Simulation summary

## C9H5N [P-1]
r2SCAN results
remark: doubtful: it includes the strain energy of another functional's geometry
E_f: 0.25 eV atom⁻¹

## Al1 As1 In1 P1 [Pmm2], [001] axis strained by +3%, remaining dimensions unchanged
PBEsol results
min. optical phonon freq. at Γ (imag. as negative): 78.79 cm⁻¹

## C1 Mo1 Sn2 W1 Y2 [Cm]
PBEsol results
DOS near EF (about ±0.2 eV): 0.364 states/eV per atom

## N2 O1 Zr2 [I4/mmm]
MS0 results
remark: doubtful
conduction-band effective mass: 0.37 mₑ

## BeHg3Te4 [P-4m2]
PBEsol results
average volume per atom: 31.1 Å^3/atom

## Re5Fe [Cmmm]
r2SCAN results
Debye temperature from elastic constants: 389.6 K

## C12H8O2S [C2/c], at 1 GPa
rVV10 results
harmonic average of the effective mass of holes over crystal directions: 2.567 mₑ

## rhombohedral Sb
HSE06+D3(BJ) results
average volume per atom: 28.5 Å^3/atom
lab value: volume = 30.21 Å³/atom (299 K, diffraction)

## Co1 O1 [F-43m], parallel (FM) spin order
HSE06 results
highest spin moment of any atom: 2.432 μB
lab value: Co1 O1 (NaCl type): ordered moment = 3.8 μB (for Co, low temperature, type 2 structure, moment 11.5 deg from [001], neutron diffraction)

## C10H4N4S4 [P21/c]
LDA results
remark: doubtful: it includes the strain energy of another functional's geometry
E_f: 0.06 eV atom⁻¹

## Sr2PbO4 [I4/mmm]
vdW-DF-C09 results
min. optical phonon freq. at Γ (imag. as negative): -57.80 cm⁻¹

## MgHg2Be2Te5 [R3m], at 1 GPa
PBEsol results
conduction-band effective mass: 0.08 mₑ

## C10H12N2O8S2 [P-1]
LDA results
remark: doubtful: it includes the strain energy of another functional's geometry
E_f: -0.55 eV atom⁻¹

## Al1 Hf2 Zn1 [Pmmm]
PBEsol results
average volume per atom: 17.8 Å^3/atom

## Fe1 Si2 Ti2 [Immm]
PET-OMat-S (machine-learned potential) results
bulk modulus K: 162 GPa

## Ca2 Ge1 Si1 Sr2 [Imma], +3% (001) biaxial strain
CHGNet 0.3.0+D3(BJ) (machine-learned potential) results
average volume per atom: 31.1 Å^3/atom

## Co1 Ga5 U1 [P4/mmm]
PBEsol results
density: 9.250 g/cm³
⟨dNN⟩: 2.584 angstrom
lattice parameter along the a axis: 4.185 angstrom
c-axis lattice parameter: 6.618 angstrom
average Co-site bond length (8 nearest neighbors): 2.451 angstrom
lab value: density = 8.88 g/cm³ (HoGa5Co type, single crystal, X-ray density, X-ray diffraction), a = 4.236, c = 6.728 Å (HoCoGa5 type, diffraction)

## ZnSe2 [Fm-3m]
r2SCAN results
lattice parameter along the a axis: 6.354 angstrom
density: 5.782 g/cm³
⟨dNN⟩: 2.751 angstrom

## Al3 As2 Cu1 S2 [P-4m2]
r2SCAN results
bulk modulus K: 82 GPa

## Cs1 Mn1 O2 [Fd-3m]
r2SCAN results
magnetic moment per atom: 1.00 μB/atom

## Fe1 Ge1 Ni6 [P4/mmm]
MACE-MPA-0 (machine-learned potential) results
bulk modulus K: 196 GPa

## F3 Na1 Ni1 [Pm-3m]
SevenNet-0 (machine-learned potential) results
Debye temperature from elastic constants: 420.9 K

## Mg6 S8 Ti1 [Fm-3m]
PBEsol results
elastic stiffness coefficient c12: 37.34 GPa
elastic stiffness coefficient c44: 42.23 GPa
Hill-averaged Poisson ratio: 0.236
polycrystalline P-wave velocity: 6.824 km s⁻¹
vt (polycrystal): 4.013 km s⁻¹
Debye temperature from elastic constants: 503.6 K

## A15 Ta3Au, -2% (111) biaxial strain
EAM (force field) results
E(ε) − E(0): 7.838 meV per atom
mean in-plane normal stress in the tension-positive convention: -3.288 GPa